Simulation summary

ordered Mo1.5W1.5Pt (C2) by BEEF-vdW => electronic DOS in a window of about ±0.4 eV centered on the Fermi energy 0.830 states/eV per atom, ΔH_mix relative to Mo3Pt (P2/m) and W3Pt (P2/m) -0.544 meV per atom
WSnO4 (Pnna), +1.5% biaxial strain in the (001) plane by DFT-HSE06 => E(ε) − E(0) 2.927 meV per atom, average in-plane stress (tensile positive) 2.239 GPa
Y4RuCo (I422) by DFT-HSE06 => electronic DOS in a window of about ±0.2 eV centered on the Fermi energy 0.854 states/eV per atom, elastic stiffness coefficient c11 128.6 GPa, elastic stiffness coefficient c12 64.10 GPa, elastic stiffness coefficient c13 31.75 GPa, elastic stiffness coefficient c33 136.2 GPa, elastic stiffness coefficient c44 -11.86 GPa
Au2CdGeSe2Te2 (Fmm2) by HSE12s => average volume per atom 28.8 Å^3/atom
Cd2Fe3Si (R-3m) by DFT-PBEsol => electronic DOS in a window of about ±0.2 eV centered on the Fermi energy 0.740 states/eV per atom, spin polarization ratio near the Fermi energy -50.81 %, Voigt–Reuss–Hill shear modulus 73.94 GPa, aggregate Young's modulus Y (VRH) 189.7 GPa, elastic stiffness coefficient c11 240.1 GPa, elastic stiffness coefficient c12 96.30 GPa
Ba2Au2Sn (Immm), -3% (100) biaxial strain by r2SCAN+SOC => electronic DOS in a window of about ±0.2 eV centered on the Fermi energy 0.294 states/eV per atom, E(ε) − E(0) 11.25 meV per atom, average in-plane stress (tensile positive) -2.065 GPa
AuCoO2 (R-3m) by DFT-HSE06 => average volume per atom 10.9 Å^3/atom
CsLiTeCl6 (P312), at 6 GPa by DFT-HSE06 => computed band gap E_g 2.99 eV
MgNi3S4 (P-43m) by r2SCAN+rVV10 => electronic DOS in a window of about ±0.2 eV centered on the Fermi energy 0.775 states/eV per atom
Li2BaS2 (P-3m1) by DFT-PBEsol => computed band gap E_g 2.65 eV
WSi3C4 (Amm2) by HSE12s (remark: without LO-TO splitting) => highest optical phonon frequency at Γ 881 cm^-1
CaAuMgSi2 (I-4m2) by PET-MAD-S 1.6 (machine-learned potential) => bulk elastic modulus 75 GPa
ordered Ge0.625Sn0.375 (R3m) by MACE-MPA-0 (machine-learned potential) => average volume per atom 27.5 Å^3/atom
Ti2IrB2 (P4/mbm) by optB86b-vdW => heat of formation -0.98 eV atom⁻¹
KRb3AuICl2 (Pm) by DFT-r2SCAN => conduction-band effective mass 0.73 m₀
Y2IrSi (Amm2), +2% uniaxial strain along [001] by AM05 => electronic DOS in a window of about ±0.2 eV centered on the Fermi energy 0.719 states/eV per atom, mean magnitude of the group velocity on the Fermi surface 2.968 10⁵ m/s
Ge4Si3C (Pm), -3.6% (100) biaxial strain by DFT-PBEsol => electronic DOS in a window of about ±0.2 eV centered on the Fermi energy 0.197 states/eV per atom, E(ε) − E(0) 27.81 meV per atom, average in-plane stress (tensile positive) -6.595 GPa
ScTiRh (P4/nmm), constrained to the ScTiCu lattice by DFT-r2SCAN (remark: doubtful: two programs disagree under PBEsol) => ω_p ∥ c 2.898 eV, ρλ product along [001] 14.27 10⁻¹⁶ Ω m²
Sr3Bi2Se6 (R-3m), -1% [1-100] uniaxial strain by rVV10 => E(ε) − E(0) 0.538 meV per atom, stress along the uniaxial loading direction (positive for tension) -0.561 GPa
Sn3PbO6 (R3) by DFT-PBEsol => computed band gap E_g 1.55 eV
ZnPSe (Pmn2_1), constrained to the CoPSe lattice by vdW-DF2 => electronic DOS in a window of about ±0.2 eV centered on the Fermi energy 0.375 states/eV per atom
HfRhPtPd (Pmmm) by DFT-PBEsol => ν_H 0.290, v_L (polycrystal) 4.972 km/s, S-wave velocity of the polycrystalline material 2.705 km/s, Debye temperature from elastic wave velocities 361.8 K
3R-WS2 (R3m), +1.2% uniaxial strain along [11-20] by rev-vdW-DF2 => lattice parameter a 3.177 Å, c 18.49 Å, theoretical density 7.588 g/cm³, mean nearest-neighbour (NN) spacing 2.414 Å, d_min(W–first shell) 2.413 Å, first-shell W bond distance (max.) 2.424 Å; vs lab value: unstrained WS2 (3R, R3m): a = 3.162, c = 18.35 Å, density = 7.73 g/cm³
Ga2Se2Te (I41md), -4.5% biaxial strain in the (110) plane by PBEsol+SOC => lowest zone-centre optic mode frequency (negative when imaginary) 38.85 cm^-1
Lu2ScBiO6 (R3) by DFT-PBEsol => static dielectric constant κ 25.9
Mg2HfZr3In6 (I4mm) by DFT-PBEsol => electronic DOS in a window of about ±0.4 eV centered on the Fermi energy 0.558 states/eV per atom
HfSiSe (P4/nmm) by r2SCAN+rVV10 => computed band gap E_g 0.00 eV
naquite (FeSi) by DFT-r2SCAN (remark: without LO-TO splitting) => highest optical phonon frequency at Γ 489 cm^-1; vs lab value: highest zone-centre phonon = 454 cm⁻¹ (cubic B20, single crystal, 4 K, far-infrared reflectivity)
Ag2HfCl6 (P-31m) by vdW-DF2 => conduction-band effective mass 0.64 m₀
NaAgF4 (I4/mcm) by DFT-r2SCAN => average volume per atom 13.2 Å^3/atom; vs lab value: volume = 13.50 Å³/atom (diffraction)
In7As4Sb3 (R3m) by DFT-PBEsol => average volume per atom 30.9 Å^3/atom
CaAu2AgZn2 (P-3m1) by HSE03 => average volume per atom 19.6 Å^3/atom